Simulation summary

orthorhombic ordered W₀.₇₅Mo₀.₂₅S₂ [#44], strained +3% in shear between [001] and [010]
functional: PBE+D3(BJ)
average nearest-neighbor distance: 2.403 Å
shortest S–neighbor distance in the first coordination shell: 2.397 Å
longest center-to-vertex distance in the S coordination polyhedron: 2.409 Å

monoclinic AlGaNP [#8], -3% (010) biaxial strain
functional: HSE06@PBE
computed direct band gap: 1.219 eV

monoclinic ordered In₀.₅Ga₀.₂₅Al₀.₂₅As [#8]
functional: revPBE
remark: doubtful: it includes the strain energy of another functional's geometry
formation enthalpy: -0.30 eV atom⁻¹

rock-salt indium(III) nitride [#225], at the lattice parameters of ScN
functional: PET-MAD-S 1.6 (machine-learned potential)
polycrystalline longitudinal elastic wave velocity vl: 7.460 km s⁻¹
vt (polycrystal): 4.007 km s⁻¹
Debye temperature from elastic constants: 594.9 K
measured: unstrained InN (P63mc): Debye temperature = 660 K (calorimetric, fit over narrow temperature range, heat capacity Debye fit)

monoclinic PtS₄Zr [#10], uniaxially strained by +3% along [010]
functional: vdW-DF-C09
remark: doubtful: it includes the strain energy of another functional's geometry
energy relative to the unstrained structure: 8.416 meV per atom

orthorhombic Cr₄N₅Nb [#71], at the lattice parameters of Ti₄NbN₅
functional: GGA-PBEsol
net spin moment: 1.03 μB per atom

Os [P63/mmc]
functional: GGA-PBEsol
volume per atom: 13.9 Å^3/atom
measured: volume = 13.99 Å³/atom (diffraction)

Ba2YVO6 [Fm-3m]
functional: PBE+U
net spin moment: 0.00 μB per atom

YZnIn [Imma]
functional: GGA-PBEsol
electronic density of states near the Fermi level (within about 0.2 eV): 0.822 states/eV per atom

FeCoAs2 [Pmn21], -2.4% biaxial strain in the (001) plane
functional: GGA-PBE
remark: doubtful
electronic density of states near the Fermi level (within about 0.2 eV): 0.324 states/eV per atom

tetragonal ordered RbIn₀.₅Al₀.₅Se₂ [#121]
functional: GGA-PBEsol
formation enthalpy: -0.99 eV atom⁻¹

trigonal AlGaNSb [#156]
functional: LDA
electronic density of states near the Fermi level (within about 0.2 eV): 0.267 states/eV per atom

2H-tungsten diselenide, +1.2% (0001) biaxial strain
functional: GFN1-xTB (tight binding)
energy relative to the unstrained structure: 3.374 meV per atom
avg. in-plane stress (+ = tension): 2.343 GPa

Ti2Te3 [P-31c], -1.6% uniaxial strain along [0001]
functional: GGA-PBEsol
computed bandgap energy: 0.00 eV

trigonal S₆Sn₂Ti [#164], +1.6% (0001) biaxial strain
functional: vdW-DF
computed direct band gap: 0.437 eV

tetragonal Ba₃Hf₂O₉Zr [#123], uniaxially strained by -1.5% along [001]
functional: LDA
conduction-band effective mass: 0.49 m_0

germanium monoselenide (GeSe), isolated sheet
functional: GGA-PBEsol
cell parameter a: 3.944 Å
b lattice parameter: 4.069 Å
average nearest-neighbor distance: 2.505 Å
thickness between the outermost atoms: 2.641 Å

hexagonal tungsten mononitride (WN) [#186], biaxially strained by +4.5% in the (0001) plane, cell otherwise fixed
functional: optB88-vdW
computed bandgap energy: 0.00 eV

tetragonal In₂CH₂ [#119]
functional: r²SCAN
remark: without LO-TO splitting
highest Γ-point phonon frequency: 1330 cm-1

CuGaW2O8 [P2], +0.75% biaxial strain in the (100) plane
functional: GGA-PBEsol
cell parameter a: 4.567 Å
b lattice parameter: 5.678 Å
c lattice constant: 4.975 Å
ρ_calc: 8.095 g/cc
average nearest-neighbor distance: 1.894 Å
shortest Cu–neighbor distance in the first coordination shell: 2.055 Å

tetragonal CoF₆K₂Ni [#123]
functional: GGA-PBEsol
remark: doubtful: the run may have ended in a false, metastable or unconverged electronic or spin state
net spin moment: 0.34 μB per atom

hexagonal-diamond Ge [P63/mmc], +4.5% shear strain between [1-100] and [0001]
functional: GFN1-xTB (tight binding)
energy relative to the unstrained structure: 4.148 meV per atom
shearing stress (τ): 1.219 GPa

monoclinic Ge₅Si₇ [#8], -0.5% (001) biaxial strain
functional: GGA-PBEsol
volume per atom: 21.1 Å^3/atom

tetragonal Hf₂N₅Nb₂Zr [#107], -0.8% (100) biaxial strain
functional: PET-MAD-S 1.6 (machine-learned potential)
volume per atom: 11.3 Å^3/atom